Simulation summary

* TiZrGe (No. 129): rev-vdW-DF2 average volume per atom 18.2 Å3/atom
* ZrScPd4Zn6 (I4mm): hybrid DFT (HSE06) average volume per atom 15.8 Å3/atom
* PbHgF6 (No. 148): hybrid DFT (HSE06) average volume per atom 18.3 Å3/atom
* BiZnO2I (No. 107): DFT (r2SCAN) average volume per atom 19.9 Å3/atom
* Ge3Al5 (Cmmm): hybrid DFT (HSE06) (remark: doubtful: it relaxed to a cell whose proportions differ from the given one's by over 8%) average volume per atom 17.2 Å3/atom
* LaCsTe2 (No. 194): DFT (LDA) average volume per atom 40.0 Å3/atom
* T′-CuLa2O4, (100)-plane biaxial strain: -0.75%: DFT-PBEsol average volume per atom 13.9 Å3/atom; vs experiment: unstrained CuLa2O4 (Cmce): volume = 13.58 Å³/atom (diffraction)
* ordered HfGa0.5Al1.5 (No. 166): DFT-PBEsol average volume per atom 16.7 Å3/atom
* SnO2 (P42/nmc): DFT (r2SCAN) average volume per atom 11.4 Å3/atom; vs experiment: SnO2 (P42/mnm): volume = 11.91 Å³/atom (diffraction)
* D03 AlCu3: DFT-PBEsol average volume per atom 12.0 Å3/atom
* Fe3Mn (No. 221): revTPSS average volume per atom 11.9 Å3/atom
* In2AlPd9 (No. 71): r²SCAN-L average volume per atom 15.9 Å3/atom
* TiWSi3C5 (No. 156), uniaxial strain ∥ [11-20]: -0.8%: hybrid DFT (HSE06) average volume per atom 11.3 Å3/atom
* KRbCs2H4 (No. 65): PET-OMat-S (machine-learned potential) average volume per atom 29.8 Å3/atom
* Ti3TaMoAl (I4/mmm): hybrid DFT (HSE06) average volume per atom 16.5 Å3/atom
* Pd2S2IBr3 (No. 6): rVV10 average volume per atom 24.7 Å3/atom
* L12 Fe3Pt (Pm-3m), -1.2% biaxial strain in the (110) plane: r²SCAN+rVV10 average volume per atom 13.0 Å3/atom; vs experiment: unstrained Fe3Pt (Pm-3m): volume = 12.97 Å³/atom (diffraction)
* ZnHg3MgTe5 (No. 160), uniaxial strain ∥ [11-20]: -2.4%: HISS average volume per atom 32.9 Å3/atom
* VPd3 (Pm-3m), +0.8% biaxial strain in the (111) plane: SevenNet-0 (machine-learned potential) (remark: not the ground state) average volume per atom 15.0 Å3/atom; vs experiment: unstrained VPd3 (I4/mmm): volume = 14.34 Å³/atom (diffraction)
* CaBiO3 (R3), at 10 GPa: r²SCAN+D3(BJ)-ATM average volume per atom 13.4 Å3/atom
* ordered Sr0.25Ba0.75S (No. 123): PET-OMAD-S (machine-learned potential) average volume per atom 30.7 Å3/atom
* Hg3Sb2Cl2 (No. 2): r²SCAN+D3(BJ) average volume per atom 32.9 Å3/atom
* Rh4ZrMg3 (No. 123): DFT (LDA) average volume per atom 14.8 Å3/atom
* Si5C (P3m1): WC average volume per atom 16.6 Å3/atom
* Sc4HfZrN4 (C2/m): DFT (r2SCAN) average volume per atom 14.1 Å3/atom
* Cu2BeSiSe4 (No. 121): PET-OMAD-S (machine-learned potential) average volume per atom 19.3 Å3/atom
* SnAuIn (No. 216): WC average volume per atom 24.1 Å3/atom
* Sc2CuO (No. 160), (0001)-plane biaxial strain: +1.5%: hybrid DFT (HSE06) average volume per atom 15.0 Å3/atom
* Ac2NSeI (No. 12): PET-MAD-S 1.6 (machine-learned potential) average volume per atom 31.4 Å3/atom
* PbZnCa (No. 186), P = 0.5 GPa: hybrid DFT (HSE06) average volume per atom 24.9 Å3/atom
* Al6As5Sb (No. 115): PET-OMat-S (machine-learned potential) average volume per atom 24.6 Å3/atom
* Ga7N3Sb4 (No. 146): DFT (r2SCAN) average volume per atom 19.6 Å3/atom